DFT results

Ta3SbSe16I2 (F222)
functional: PET-OMat-S (machine-learned potential)
atomic volume: 30 Å^3/atom

Bi1 Se4 V1 (Cm, monoclinic), at 0.5 gigapascals
functional: LDA
atomic volume: 22 Å^3/atom

Nb1 O6 Zr2 (P-3m1, trigonal)
functional: r2SCAN
atomic volume: 11 Å^3/atom

ordered Si0.5Ge0.5 (Cm, monoclinic), biaxially strained by -1.6% in the (010) plane
functional: r2SCAN
atomic volume: 21 Å^3/atom

Ge2 S1 Se1 Zr2 (P4mm, tetragonal)
functional: LDA
atomic volume: 18 Å^3/atom

cubic CsPbCl3 (Pm-3m, cubic)
functional: PW91
atomic volume: 38 Å^3/atom
experimental value: volume = 35.22 Å³/atom (diffraction)

Bi1 Ge1 Sb1 Se4 (R3m, rhombohedral)
functional: PET-OMat-S (machine-learned potential)
remark: doubtful: it relaxed to a cell whose proportions differ from the given one's by over 8%
atomic volume: 26 Å^3/atom

Bi1 O6 Ru1 Ti2 (R3, rhombohedral)
functional: PBE
atomic volume: 12 Å^3/atom